LiSi11B6 [P-1, triclinic] by DFT-r2SCAN → volume 15.3 Å³/atom
Be2GeSiP4 [I-4] by r²SCAN+rVV10 → formation energy -0.39 eV/atom
SnSiAs2 [P3m1] by r²SCAN+rVV10 → magnetic moment 0.00 μB/atom
Mg12Sc2N3 [R-3m, rhombohedral] by DFT-r2SCAN → highest vibration at Γ, without the longitudinal shift 644 cm⁻¹
Au4HfLu(210) slab [P4/mmm, tetragonal] by DFT-r2SCAN → work function 4.01 eV
Ge3As2 [R-3m, rhombohedral] by optB86b-vdW → calculated band gap 0.00 eV
beta-K2SO4-type barium orthosilicate by r²SCAN0 (remark: without LO-TO splitting) → highest zone-center phonon 964 cm-1 [experimental value: highest zone-centre phonon 910 cm⁻¹ (powder, Raman)]
VTaCu2Ag2Cs2Te8 [P2_1, monoclinic], temperature: 300 by r²SCAN+rVV10 → lattice thermal conductivity along c at 300 K by the Boltzmann equation in r2SCAN 0.28 W/(m K)